orthorhombic magnesium germanium nitride (Pna21, orthorhombic), +3% (100) biaxial strain
functional: optB88-vdW
energy relative to the unstrained cell: 18.64 meV/atom
mean in-plane stress, positive in tension: 8.058 GPa

InGaAl2O6 (Cm)
functional: MACE-MPA-0 (machine-learned potential)
energy of formation: -2.46 eV per atom

Na4SnO4 (sodium orthostannate) (P-1, triclinic), -2% [001] uniaxial strain
functional: PET-MAD-S 1.6+D3(BJ) (machine-learned potential)
volume: 14.4 Å³ per atom
expt.: unstrained Na4SnO4 (P-1): volume = 15.05 Å³/atom (293 K, diffraction)

AuGaSn (I4mm, tetragonal)
functional: RPBE
remark: doubtful: it includes the strain energy of another functional's geometry
energy of formation: 0.00 eV per atom

K6ZnSe4 (P63mc, hexagonal)
functional: r2SCAN
volume: 32.3 Å³ per atom

Ga3Al3As5Sb (P3m1), +3% biaxial strain in the (10-10) plane
functional: SevenNet-l3i5 (machine-learned potential)
energy relative to the unstrained cell: 14.55 meV/atom
mean in-plane stress, positive in tension: 3.050 GPa

BiSbSTe2 (R3m, rhombohedral)
functional: PBE+D3(BJ)
volume: 29.6 Å³ per atom

ordered Sc0.5Ga0.5N (P-3m1, trigonal)
functional: r2SCAN
theoretical smallest direct gap: 1.438 eV

NaCr4Co3O12 (Im-3, cubic)
functional: PBE+U
net moment: 0.20 μB per atom

KGaF4 (potassium tetrafluorogallate) (I-4m2, tetragonal)
functional: HSE03
theoretical smallest direct gap: 7.202 eV

HfZr3S8 (R-3m)
functional: MACE-MPA-0 (machine-learned potential)
remark: without LO-TO splitting
top optical phonon: 328 cm⁻¹

Sr2CaF6 (Immm, orthorhombic), +1.2% (001) biaxial strain
functional: PBE+D3
energy relative to the unstrained cell: 1.845 meV/atom
mean in-plane stress, positive in tension: 1.567 GPa

cubic lanthanum aluminate (Pm-3m, cubic), +1% (001) biaxial strain
functional: PBE
mean electron mass: 0.55 electron masses

Ba2SrZr3O9 (Cmmm, orthorhombic)
functional: PBE
remark: doubtful: it includes the strain energy of another functional's geometry
energy of formation: -3.27 eV per atom

alpha-PbO2-type GeO2 (Pbcn)
functional: PBEsol
remark: doubtful
hole mass (harmonic mean over directions): 0.785 m_e

Cd6SSe5 (Cm, monoclinic)
functional: rSCAN
theoretical smallest direct gap: 1.016 eV

HfZrTi2O8 (Cm, monoclinic), -3% [010] uniaxial strain
functional: PBEsol
energy relative to the unstrained cell: 7.655 meV/atom
uniaxial stress, positive in tension: -6.012 GPa

La2AlGaSe6 (P4/mmm, tetragonal)
functional: PBEsol
density of states within about 0.2 eV of the Fermi level: 0.259 states/eV per atom

tetragonal hafnium oxide
functional: LDA
remark: without LO-TO splitting
top optical phonon: 678 cm⁻¹
expt.: HfO2 (P21/c): highest zone-centre phonon = 773 cm⁻¹ (Raman scattering)

Cd7S5Se2 (R3m, rhombohedral), -3% (0001) biaxial strain
functional: PBE
energy relative to the unstrained cell: 14.06 meV/atom
mean in-plane stress, positive in tension: -2.781 GPa

Hg2Zn2S3Se (P3m1, trigonal)
functional: GW (G0W0 from PBE)
theoretical smallest direct gap: 0.714 eV

ordered Cs0.25K0.75Cl (Pm-3m, cubic), +0.8% (001) biaxial strain
functional: CHGNet 0.3.0 (machine-learned potential)
remark: without LO-TO splitting
top optical phonon: 154 cm⁻¹

B2S2Te (I41md), at 4.5 GPa
functional: PBE
lowest optical phonon at the zone centre (negative if imaginary): 98.19 cm⁻¹
mean electronic relative permittivity: 8.908
long-wavelength refractive index (mean over directions): 2.985

Ge5Si9 (R3m, rhombohedral), -1.5% [0001] uniaxial strain
functional: PBE
hole mass (harmonic mean over directions): 0.171 m_e
energy relative to the unstrained cell: 2.519 meV/atom
uniaxial stress, positive in tension: -2.461 GPa

ordered PtGe0.5Si0.5 (P21/m, monoclinic)
functional: PBE
density of states within about 0.2 eV of the Fermi level: 0.261 states/eV per atom
shear modulus (Hill average): 61.42 GPa
Young's modulus (Hill average): 162.5 GPa

Ag2PbGeTe4 (Ama2, orthorhombic)
functional: r2SCAN
mean electron mass: 0.73 electron masses

PbCdTe2 (C2/m, monoclinic)
functional: r2SCAN
theoretical band gap: 0.19 eV

HfMoN2 (P-6m2, hexagonal)
functional: PBE
bulk modulus: 287 GPa

MnSnTa2O8 (C2/m, monoclinic), +2.4% (100) biaxial strain
functional: PBE
theoretical band gap: 1.29 eV

BiMnO3 (bismuth manganite) (R3, rhombohedral)
functional: r2SCAN
remark: not the ground state; doubtful: it includes the strain energy of another functional's geometry
energy of formation: -1.65 eV per atom

ordered Ta0.25Nb0.75C (Cmmm, orthorhombic), -1% (001) biaxial strain
functional: MACE-MPA-0 (machine-learned potential)
volume: 11.2 Å³ per atom

PdPtNi6 (P4/mmm, tetragonal)
functional: LDA
net moment: 0.57 μB per atom